- vacancy-ordered double perovskite rubidium hexachlorotitanate(111) surface (space group No. 225), 5.9 Å thin film: HSEsol ionization energy 7.76 eV
- rhombohedral CrCuAsBr (space group No. 160): PBE (remark: without LO-TO splitting) highest phonon wavenumber at q = 0 (without LO–TO splitting) 292 cm⁻¹
- ε-SnCu3 (space group No. 59): PBEsol atomic volume 13.9 Å3/atom [experiment: volume = 14.05 Å³/atom (diffraction)]
- chalcopyrite copper gallium sulfide, neutral Cu vacancy, relative to the pure elements, supercell of 32 atoms: MACE-MPA-0 (machine-learned potential) formation enthalpy 0.54 eV
- CuPt-ordered GaP0.5As0.5: r²SCAN formation energy per atom -0.48 eV per atom
- cubic BeAu(001) surface (space group No. 198), 11.6 Å thin film: PBE (remark: doubtful: it includes the strain energy of another functional's geometry) surface energy σ 1.31 J/m^2
- TaNb (space group Pm-3m): optB88-vdW electronic density of states near the Fermi level (within about 0.4 eV) 1.387 states/eV per atom
- orthorhombic NbTaO5 (space group No. 26): SevenNet-0+D3(BJ) (machine-learned potential) (remark: doubtful: it relaxed to a cell whose proportions differ from the given one's by over 8%) E_mix (ref. Ta2O5 and Nb2O5, both Pbam) 1.636 meV/atom
- orthorhombic ordered MnCoAl1.5In0.5 (space group No. 69): PET-OMat-S (machine-learned potential) isotropic shear modulus μ (Hill approximation) 62.09 GPa, Young's modulus E in the Hill approximation 160.3 GPa, ω_max(Γ) of the simulation cell 350.5 cm⁻¹, E_mix (ref. MnCoAl2 and MnCoIn2, both P4/mmm) 85.78 meV/atom, Poisson's ratio (Voigt–Reuss–Hill average) 0.291, polycrystalline P-wave velocity 5.622 km s⁻¹
- rhombohedral GaInS3(10-10) surface (space group No. 155), 3.7 Å thin film: PBE (remark: doubtful: it includes the strain energy of another functional's geometry) surface energy σ -0.02 J/m^2
- TiNbN2 (space group I41/amd), (001) surface, 4.3 Å film: r²SCAN mean nearest-neighbour distance 2.134 Å, geometric slab thickness excluding atomic radii 2.414 Å, shortest interatomic distance d_min 2.119 Å
- rhombohedral TiMg2GeO6 (space group No. 146), neutral Ti on the Mg site (site 2 of 2), relative to the pure elements, supercell of 40 atoms: PBEsol formation enthalpy 0.91 eV
- cupric oxide, slab model of the (101) surface, t ≈ 10 Å, outermost O atoms replaced with Se: PBE electron work function 4.96 eV
- monoclinic ordered Sc0.5Al0.5N (space group No. 8): PBEsol density 3.366 g/cm³, mean nearest-neighbour distance 1.947 Å, avg. distance from Sc to its 4 NNs 2.055 Å
- Sn2Ge3S2Te3 (space group Cm): PET-MAD-S 1.6 (machine-learned potential) atomic volume 27.3 Å3/atom
- trigonal ZrHf2C3 (space group No. 164), neutral Hf vacancy, simulation box of 24 atoms: PBEsol electronic density of states near the Fermi level (within about 0.4 eV) 0.298 states/eV per atom
- monoclinic ordered In0.25Ga0.25Al0.5N(010) surface (space group No. 8), 8.1 Å thin film: HSE06@PBE conduction band minimum below the vacuum level 3.70 eV
- orthorhombic indium antimonide(010) surface (space group No. 59), 17.5 Å thin film: PBEsol electronic density of states near the Fermi level (within about 0.2 eV) 0.455 states/eV per atom
- ilmenite cobalt titanate: r²SCAN+rVV10 (remark: doubtful: it includes the strain energy of another functional's geometry) formation energy per atom -2.52 eV per atom [experiment: formation enthalpy = -1207.5 kJ/mol (trigonal, 298 K)]
- Ba2PCl (space group R-3m), (11-20) surface, 6.8 Å film: HSE06@PBE ionization energy 3.29 eV
- tetragonal ordered W0.875Mo0.125 (space group No. 115), Zr at the W position (site 2 of 3), dopant: Zr, 3.57%: PBEsol length of lattice vector a 5.056 Å, lattice constant c 5.023 Å, average of the 14 shortest interatomic distances from the doping site 2.958 Å, lattice volume change on a per-atom basis 0.764 %
- hexagonal Ta3Zr2HfN6 (space group No. 189): PBE incompressibility 289 GPa
- monoclinic AlIn2Cu3O6(100) surface (space group No. 12), 21.4 Å thin film: LDA conduction band minimum below the vacuum level 5.90 eV
- Mo4S6SeTe (space group P3m1): PBE+D3(BJ) length of lattice vector a 3.205 Å, lattice constant c 24.69 Å
- orthorhombic WNb(110) surface (space group No. 67), 9.2 Å thin film: r²SCAN electron work function 3.96 eV
- trigonal ordered Mg0.5Zn0.5O(11-20) surface (space group No. 156), 6.5 Å thin film: PBEsol mean nearest-neighbour distance 1.908 Å, geometric slab thickness excluding atomic radii 4.997 Å, shortest interatomic distance d_min 1.868 Å
- hexagonal ordered In0.25Al0.75 (space group No. 194): r²SCAN (remark: doubtful) electronic density of states near the Fermi level (within about 0.2 eV) 0.360 states/eV per atom
- tetragonal ordered Al0.4Ga0.6P(100) surface (space group No. 119), 5.8 Å thin film: PBE surface energy σ 0.86 J/m^2
- rock-salt LiCl (space group Fm-3m), (110) surface, 16.1 Å film: LDA theoretical band-gap energy 5.04 eV [experiment: bulk LiCl (Fm-3m): band gap = 9.4 eV]
- monoclinic PbSnSi4C3Ge3 (space group No. 8): PBEsol+D3(BJ) electronic density of states near the Fermi level (within about 0.4 eV) 0.238 states/eV per atom
- orthorhombic NiPdGe2 (space group No. 31): r²SCAN electronic density of states near the Fermi level (within about 0.2 eV) 0.267 states/eV per atom
- w-aluminum nitride: r²SCAN+D4 theoretical E_g^dir 4.950 eV [experiment: band gap = 6.2 eV (wurtzite, 298 K)]